DFT results

According to PBE+D3(BJ), Al2TeSe (R3m) (remark: doubtful) has a mean electronic relative permittivity of 7.768 and a long-wavelength refractive index (mean over directions) of 2.787.

According to PBE, rhombohedral BAlSb2 (R3m) (+0.5% biaxial strain in the (0001) plane) has a lattice constant a of 4.068 Å, a lattice constant c of 20.37 Å, a density of 4.799 g/cm³, a mean distance to the nearest neighbour of 2.410 Å, a shortest distance from Al to its first shell of neighbours of 2.591 Å and a longest distance from Al to its first shell of neighbours of 2.696 Å.

According to PBE+U, orthorhombic BaErVO4 (P212121) has a volume of 17.3 Å³ per atom.

At the GFN1-xTB (tight binding) level, monoclinic Ga4PAs2Sb (Pm) shows an elastic Debye temperature of 275.9 K.

According to PET-OMAD-S (machine-learned potential), Hg3SeTe2 (P3m1) (on the lattice of Cd3SeTe2) has a shear modulus (Hill average) of 11.28 GPa, a Young's modulus (Hill average) of 31.30 GPa, an elastic constant C11 of 65.92 GPa, an elastic constant C12 of 37.85 GPa, an elastic constant C13 of 33.90 GPa and an elastic constant C33 of 72.61 GPa.

At the MACE-MPA-0+D3(BJ) (machine-learned potential) level, w-InN shows a shear modulus (Hill average) of 51.34 GPa, a Young's modulus (Hill average) of 134.9 GPa, an elastic constant C11 of 196.4 GPa, an elastic constant C12 of 97.36 GPa, an elastic constant C13 of 76.51 GPa and an elastic constant C33 of 191.9 GPa. In the lab, it shows a C12 of 104 GPa (wurtzite, 300 K). In the lab, InN (P63mc) shows a C11 of 225 GPa (film, grazing-incidence inelastic x-ray scattering), a C13 of 108 GPa (film, grazing-incidence inelastic x-ray scattering) and a C33 of 265 GPa (film, grazing-incidence inelastic x-ray scattering).

According to PBE, orthorhombic Co3Ag3Sn2 (Pmm2) (+2% biaxial strain in the (100) plane, other dimensions held) has a density of states within about 0.2 eV of the Fermi level of 0.999 states/eV per atom, a spin polarisation near the Fermi level of -67.41 %, an energy relative to the unstrained cell of 6.701 meV/atom and a mean in-plane stress, positive in tension of 3.264 GPa.

According to PET-OMat-S (machine-learned potential), monoclinic HfTiV2Si4 (Pm) (remark: without LO-TO splitting) has a highest zone-center phonon of 466 cm⁻¹.

According to HSE06, monoclinic NbVWO8 (Cm) has a calculated band gap of 2.43 eV.

At the PBEsol level, tetragonal Sc2MnAlO6 (P4/mmm) (at 8 GPa) shows a volume of 9.3 Å³ per atom.

According to MEAM (force field), orthorhombic MnCoNi2 (Pmmm) (-1% uniaxial strain along [100]) has an energy relative to the unstrained cell of 0.757 meV/atom and a uniaxial stress, positive in tension of -2.176 GPa.

At the PBE+U level, rhombohedral LiFe2Co3O8 (R3m) shows a largest spin moment on one atom of 4.250 μB.

According to rev-vdW-DF2, trigonal Bi4SeS (P3m1) has a lattice constant a of 4.172 Å, a lattice constant c of 24.02 Å, a density of 8.685 g/cm³ and a mean distance to the nearest neighbour of 3.004 Å.

According to HSE06, trigonal GeSi2 (P-3m1) (-2.4% biaxial strain in the (0001) plane) has a calculated band gap of 0.70 eV.

According to PBEsol, Ti3MoSi4 (Pmmm) (-2.25% biaxial strain in the (010) plane, other dimensions held) has a lowest optical phonon at the zone centre (negative if imaginary) of 67.45 cm⁻¹.

At the SevenNet-0 (machine-learned potential) level, tetragonal Ba3ZrSn2O9 (P4/mmm) (+2.4% biaxial strain in the (001) plane) shows an energy relative to the unstrained cell of 14.23 meV/atom and a mean in-plane stress, positive in tension of 6.093 GPa.

At the PBEsol level, orthorhombic W2MoSi6 (C222) (-1.5% uniaxial strain along [001], other dimensions held) shows an energy relative to the unstrained cell of 4.402 meV/atom and a uniaxial stress, positive in tension of -7.092 GPa.

At the LDA level, BaSrHfZrO6 (F-43m) (-1% biaxial strain in the (001) plane) shows a calculated smallest direct gap of 3.241 eV.

At the PBEsol level, HfZr2N3 (C2/m) (+4.5% shear strain between [100] and [010]) shows a density of states within about 0.4 eV of the Fermi level of 0.311 states/eV per atom, an energy relative to the unstrained cell of 12.24 meV/atom and a shear stress of 7.317 GPa.

According to r2SCAN, hexagonal SnO2 (P6222) has a volume of 22.8 Å³ per atom. As measured, SnO2 (P42/mnm) has a volume of 11.97 Å³/atom (diffraction).

At the PET-MAD-S 1.6 (machine-learned potential) level, tetragonal Au2PdIn (P4/mmm) (-1% biaxial strain in the (001) plane) shows a volume of 17.4 Å³ per atom.

According to WC, hexagonal WMoTe4 (P-6m2) has a calculated band gap of 0.73 eV.

According to PBEsol, orthorhombic La2Ni2Ga3Al (Amm2) (-1.5% biaxial strain in the (010) plane) has a volume of 19.0 Å³ per atom.

According to LDA, YPtBi (F-43m) (+1.6% uniaxial strain along [001], other dimensions held) has a lowest optical phonon at the zone centre (negative if imaginary) of 119.3 cm⁻¹.

At the PBEsol level, rhombohedral Cd5ZnS6 (R3) (on the lattice of Cd5ZnSe6) shows a mean distance to the nearest neighbour of 2.546 Å and a mean distance from the S site to its 4 nearest neighbours of 2.605 Å.

At the PBEsol level, Na4TeO5 (P-1) shows a longest distance from O to its first shell of neighbours of 2.090 Å.

At the PBE level, hexagonal Cu3S2Se (P-6m2) shows a volume of 18.7 Å³ per atom.

According to PBE, tetragonal Ba2PbSnO6 (P4/mmm) has a volume of 15.6 Å³ per atom.

According to HSE06, an atomically thin sheet of TiS2 has a calculated smallest direct gap of 1.045 eV.

At the vdW-DF-cx level, cubic CsNbSe3 (Pm-3m) shows a volume of 27.2 Å³ per atom.

According to r2SCAN, hexagonal Li6ZnS4 (P63mc) has a hole mass (harmonic mean over directions) of 0.745 m_e.

At the RPBE level, a sheet of SbVTe4 shows a magnetic moment of 0.18 μB per atom.